Formula & Symmetry & System & Method & Remark & Result & experimental value \\
\hline
Cs$_2$TaOCl$_5$ & I4mm, No. 107 & - & LDA & - & hole mass (harmonic mean over directions) 1.325 m_e & - \\
HgBi2O4 & C2/m & - & r²SCAN & doubtful & hole mass (harmonic mean over directions) 1.821 m_e & - \\
tin(IV) sulfide (SnS$_2$) & R$\bar{3}$m, No. 166 & - & r2SCAN+D3(BJ) & doubtful & hole mass (harmonic mean over directions) 1.304 m_e & - \\
YGe2TaO8 & I-4m2 & +4.5% uniaxial strain along [001], other dimensions held & LAK & - & hole mass (harmonic mean over directions) 5.192 m_e; energy relative to the unstrained cell 29.74 meV/atom; uniaxial stress, positive in tension 17.40 GPa & - \\
MgAg$_2$Mn$_2$O$_6$ & R$\bar{3}$, No. 148 & - & GGA-PBEsol & - & hole mass (harmonic mean over directions) 1.494 m_e; largest spin moment on one atom 2.753 μB & - \\
C$_2$H$_7$N$_3$S$_2$ & P$\bar{1}$, No. 2 & - & r²SCAN & doubtful & hole mass (harmonic mean over directions) 3.838 m_e & - \\
lead(II) sulfide (PbS) & Cmcm, No. 63 & at 2 GPa & rev-vdW-DF2 & - & hole mass (harmonic mean over directions) 0.189 m_e; median energy of the optical transitions 2.974 eV & PbS (halite, Fm-3m) at ambient pressure: hole mass = 0.1 m_e (density-of-states) \\
Sr$_2$ZrPbO$_6$ & C2/m, No. 12 & - & r²SCAN & doubtful & hole mass (harmonic mean over directions) 1.303 m_e & - \\
Cs2K2CdAsP & R-3m & R-3m order with 100% unlike pairs & GGA-PBEsol & - & hole mass (harmonic mean over directions) 1.259 m_e; energy relative to the R3m order -0.067 meV/atom & - \\
ordered Mg$_{0.5}$Hg$_{0.25}$Zn$_{0.25}$S & R3m, No. 160 & - & GGA-PBEsol & - & hole mass (harmonic mean over directions) 0.410 m_e; shear modulus (Hill average) 19.42 GPa; Young's modulus (Hill average) 52.78 GPa; elastic constant C11 92.57 GPa; elastic constant C12 46.71 GPa & - \\
Pb$_2$SnTi$_3$O$_9$ & P4/mmm, No. 123 & - & r²SCAN & - & hole mass (harmonic mean over directions) 0.473 m_e & - \\
K$_2$MnS$_2$ & Ibam, No. 72 & +1.5% uniaxial strain along [100], other dimensions held & GGA-PBEsol & - & hole mass (harmonic mean over directions) 0.938 m_e; largest spin moment on one atom 4.063 μB; energy relative to the unstrained cell 0.305 meV/atom; uniaxial stress, positive in tension 0.544 GPa & unstrained K2MnS2 (orthorhombic K2MnS2 type, Ibam): ordered moment = 2.279 μB (single crystal, for Mn, 4 K, single-crystal neutron diffraction) \\
SnPtS4 & P2/m & - & r2SCAN+rVV10 & - & hole mass (harmonic mean over directions) 0.883 m_e & - \\
W$_3$S$_2$Se$_4$ & P3m1, No. 156 & - & r2SCAN+D3(BJ) & - & hole mass (harmonic mean over directions) 0.844 m_e & - \\
NaNCO & R3m & -1.2% biaxial strain in the (0001) plane & GGA-PBEsol & - & hole mass (harmonic mean over directions) 2.384 m_e; energy relative to the unstrained cell 0.747 meV/atom; mean in-plane stress, positive in tension -0.492 GPa & - \\
wolframite-type GaTaO4 & P2/c & -2% biaxial strain in the (010) plane & r²SCAN & doubtful & hole mass (harmonic mean over directions) 1.301 m_e & - \\
copper antimony disulfide (CuSbS$_2$) & R3m, No. 160 & - & GGA-PBEsol & - & hole mass (harmonic mean over directions) 0.282 m_e & - \\
Ba2MnZnO2SeS & P3m1 & - & r²SCAN & - & hole mass (harmonic mean over directions) 0.557 m_e; largest spin moment on one atom 4.373 μB & - \\
Mg2SnTe4 & I-42m & - & optPBE-vdW & - & hole mass (harmonic mean over directions) 0.439 m_e; shear modulus (Hill average) 10.11 GPa; Young's modulus (Hill average) 26.08 GPa; elastic constant C11 28.05 GPa; elastic constant C12 12.26 GPa & - \\
cadmium manganite (CdMn$_2$O$_4$) & Imma, No. 74 & - & r²SCAN & - & hole mass (harmonic mean over directions) 0.987 m_e; shear modulus (Hill average) 50.44 GPa; Young's modulus (Hill average) 135.0 GPa; largest spin moment on one atom 4.089 μB; Poisson's ratio (Hill average) 0.338; longitudinal speed of sound in a polycrystal 5.979 km/s & - \\
FeSi2 & Cmce & - & OFR2 & - & hole mass (harmonic mean over directions) 0.257 m_e & hole mass = 0.9 m_e (multi-band fit to Udono's measured conductivity) \\
BaTa$_2$As$_2$O$_{11}$ & R$\bar{3}$m, No. 166 & - & r²SCAN & doubtful & hole mass (harmonic mean over directions) 1.572 m_e & - \\
Ba$_3$SeO$_6$ & R$\bar{3}$, No. 148 & - & GGA-PBEsol & doubtful & hole mass (harmonic mean over directions) 3.652 m_e & - \\
C$_{10}$H$_4$Cl$_5$NO$_2$S & P$\bar{1}$, No. 2 & -3% uniaxial strain along [001] & BEEF-vdW & doubtful & hole mass (harmonic mean over directions) 4.604 m_e & - \\
Na$_4$ZnSb$_2$ & R$\bar{3}$m, No. 166 & - & GGA-PBEsol & - & hole mass (harmonic mean over directions) 0.545 m_e & - \\
BeCdHgSe$_3$ & P3m1, No. 156 & - & GLLB-SC & - & hole mass (harmonic mean over directions) 0.230 m_e & - \\
C$_3$H$_6$N$_{10}$O$_3$ & P1, No. 1 & at 2 GPa & r2SCAN+D3(BJ) & - & hole mass (harmonic mean over directions) 1.783 m_e & - \\
MgInBr$_3$ & Pnma, No. 62 & - & r²SCAN & - & hole mass (harmonic mean over directions) 0.962 m_e & - \\
ordered Hf$_{0.5}$Ti$_{0.5}$S$_2$ & P$\bar{3}$m1, No. 164 & - & r2SCAN+D3(BJ) & doubtful & hole mass (harmonic mean over directions) 2.390 m_e & - \\
Sb2SO6 & Ccce & on the lattice of Sb2SeO6 & TASK & - & hole mass (harmonic mean over directions) 1.390 m_e; median energy of the optical transitions 7.217 eV & - \\
chlorine (Cl) & Cmce, No. 64 & at 6 GPa & r2SCAN+D3(BJ) & doubtful & hole mass (harmonic mean over directions) 2.611 m_e & - \\
InS & Pnnm & +0.5% uniaxial strain along [001] & GLLB-SC & - & hole mass (harmonic mean over directions) 0.822 m_e & - \\